Simulation summary

compound & space group & system & theory & volume [Å³/atom] & experimental value \\
\hline
HfVO4 & P21/c & - & PET-OMat-S (machine-learned potential) & 11 & - \\
WCo3PtNi3 & P-4m2 & +1% uniaxial strain along [110] & DFT (r2SCAN) & 12 & - \\
Al3GaSb4 & P-43m & external pressure of 6 GPa & PET-OMat-S (machine-learned potential) & 27 & - \\
GaGeNb3V3 & R3 & - & DFT (PBEsol) & 15 & - \\
zinc-blende AlSb & - & - & DFT (PBE) & 30 & volume 28.86 Å³/atom (diffraction) \\
AlCl4Cu & Cmmm & external pressure of 6 GPa & CHGNet 0.3.0 (machine-learned potential) & 19 & AlCl4Cu (Pna21) at ambient pressure: volume 25.06 Å³/atom (293 K, diffraction) \\
AuCuSn2 & P-3m1 & -1.5% uniaxial strain along [0001] & PET-OMAD-S (machine-learned potential) & 20 & - \\
B2In4P3Sb3 & P3m1 & - & PET-OMAD-S (machine-learned potential) & 24 & - \\
H4Li2Pt & I4/mmm & - & MACE-MPA-0 (machine-learned potential) & 10 & - \\
CoNi2Cu2 & R-3m & -1.5% biaxial strain in the (0001) plane & PET-OMat-S (machine-learned potential) & 11 & - \\
Fe2Mo & P63/mmc & - & SevenNet-l3i5 (machine-learned potential) & 12 & - \\
TiWO5 & Pmn21 & - & MACE-MPA-0 (machine-learned potential) & 14 & - \\
Mo2S3Se & P3m1 & -3% uniaxial deformation along [0001] & PBE+D3(BJ) & 17 & - \\
AgPS3 & C2/m & - & DFT (PBE) & 25 & volume 21.13 Å³/atom (diffraction) \\
Mo2VReS8 & P-6m2 & -1% biaxial strain in the (0001) plane & PBE+D3(BJ) & 17 & - \\
InN7Sc6 & R-3m & - & MACE-MPA-0 (machine-learned potential) & 12 & - \\
MgO5Zn4 & P3m1 & under biaxial strain of +0.5% in the (0001) plane & DFT (PBEsol) & 12 & - \\
BeCd2 & Amm2 & - & DFT (PBE) & 19 & - \\
Al2CuInO4 & P-6m2 & - & DFT (r2SCAN) & 11 & - \\
BrCa2N & R-3m & - & SevenNet-0 (machine-learned potential) & 21 & - \\
B2 AlRu & - & - & DFT (PBE) & 14 & volume 13.39 Å³/atom (diffraction) \\
HfS8Zr3 & P-4m2 & - & MACE-MPA-0 (machine-learned potential) & 21 & - \\
Na2O5Si2 & Ccc2 & under biaxial strain of +1% in the (001) plane & DFT (PBE) & 14 & unstrained Na2O5Si2 (P21/c): volume 12.80 Å³/atom (diffraction) \\
As2Br2ScV & Pm & +1.5% uniaxial deformation along [010] & PBE+D3(BJ) & 23 & - \\